Sc<sub>2</sub>Mg<sub>2</sub>N<sub>2</sub>SO (space group I4/mmm, no. 139)
functional: DFT-PBEsol
average volume per atom: 12.2 A^3/atom

tantalum pentoxide (space group Cmmm, no. 65), +1.2% biaxial strain parallel to (100)
functional: SevenNet-0 (machine-learned potential)
average volume per atom: 14.4 A^3/atom
observed: unstrained Ta2O5 (Pmmm): volume 12.73 Å³/atom (diffraction)